Computed values

| Compound | Symmetry | Case | expt. | Method | Result |
|---|---|---|---|---|---|
| calcium europium indium nitride Ca₂Eu₂In₂N | I4₁/amd | neutral N vacancy | - | r2SCAN meta-GGA | net moment change per monovacancy (ΔM_vac) 1.3 μ_B |
| Pt-Au compound Pt₂Au | P3̄m1 | - | - | r2SCAN meta-GGA | theoretical band-gap energy 0.00 eV |
| cadmium beryllium telluride Cd₄BeTe₅ | R3m | - | - | r2SCAN+rVV10 | modulus of elasticity in shear 15 GPa; elastic modulus 40 GPa |
| Ag₃Ge₅P₆ | I4̄3m | H interstitial | - | the study of a defect (r2SCAN, against HSE06's band edges) | defect formation energy at mid-gap under the most favorable growth conditions 1.37 eV |
| cadmium zinc oxide Cd₂ZnO₃ | Imm2 | - | - | HSE06+D3 | volume 14.3 Å3/atom |
| Ta-Pd-Pt compound TaPd₃Pt₄ | I4/mmm | - | - | r2SCAN meta-GGA | enthalpy of formation -0.44 eV/atom |
| 1T-RhTe₂ | - | - | - | r2SCAN meta-GGA | modulus of elasticity in shear 17 GPa; elastic modulus 47 GPa |
| actinium oxide Ac₂O₃ | P3̄m1 | - | - | G0W0 with the Bethe-Salpeter equation (from r2SCAN) | G0W0-BSE energy of the first direct exciton 5.04 eV; theoretical E_b of the optical-gap exciton 0.46 eV |
| TlCaBr3 | Cmcm | - | - | HSE06 hybrid DFT | theoretical smallest valence-to-conduction band separation at the same k-point 4.69 eV |
| SrTa2O6 | Pnma | - | volume 13.12 Å³/atom (diffraction) | r2SCAN+rVV10 | volume 13.0 Å3/atom |
| cobalt nickel silicide CoNi₃Si₄ | P2₁/m | - | - | r2SCAN meta-GGA | elongation of the equilibrium crystal shape 1.1; flatness of the Wulff construction 1.087; area fraction of the dominant facet family in the Wulff shape 20 %; average surface energy of the equilibrium crystal shape 1.98 J m⁻²; nanoparticle formation energy (size 5 nm) -0.282 eV/atom; sphericity of the Wulff shape 0.94 |
| arsenopyrite-type RuSbTe | P2₁/c | - | - | r2SCAN+rVV10 | enthalpy of formation -0.38 eV/atom |
| Er2B4C | Immm | - | - | r2SCAN meta-GGA | bulk modulus 175 GPa |
| TiCdTeO₆ | P312 | - | - | HSE06 hybrid DFT | theoretical band-gap energy 3.88 eV |
| aluminum tin oxide Al₂SnO₄ | Ama2 | Co interstitial | - | the study of a defect (r2SCAN, against HSE06's band edges) | defect formation energy at mid-gap under the most favorable growth conditions 2.08 eV; formation energy of the interstitial with the Fermi level at midgap, referenced to the pure element 2.08 eV |
| AgAlSnS4 | I-4 | - | - | the study of doping limits (r2SCAN, against HSE06's band edges) | n-type dopability limit below the conduction-band minimum (CBM) 0.66 eV; lowest Fermi level attainable by p-type doping, referenced to the VBM 0.94 eV |
| indium aluminum nitride InAl₂N₃ | P6₃mc | non-spin-polarized | - | r2SCAN meta-GGA | volume 12.1 Å3/atom |
| Rb₂Sb₄S₇ | P2₁/c | - | - | r2SCAN meta-GGA | modulus of elasticity in shear 11 GPa; elastic modulus 26 GPa |
| Ag₄SO₄Te | P2₁3 | - | - | r2SCAN meta-GGA | enthalpy of formation -0.75 eV/atom |
| Ca7Mg4NiO12 | P3m1 | - | - | PBE0 | density 3.67 g cm⁻³; energy above the lowest-energy combination of other phases 99 meV atom⁻¹ |
| yttrium chromium boride YCrB₄ | Pbam | - | - | DFT (PBEsol) | net magnetic moment μ 0.00 μ_B/atom |
| CuCaBa₄Si₈B₄O₂₈ | Fmm2 | - | - | PBE0 | volume 13.2 Å3/atom |
| scandium indium oxide Sc₃InO | Pm3̄m | (100) facet | - | RPBE | ΔE_N (RPBE) -3.20 eV |
| perovskite IrSrO₃ | Pnma | - | - | r2SCAN meta-GGA | largest site-resolved magnetic moment 0.46 μ_B; μ_0M_s 0.19 T; magnitude of the spin polarisation P at the Fermi energy 87 %; energetic preference for ferromagnetism over the lowest-lying alternative ordering 18 meV per magnetic atom |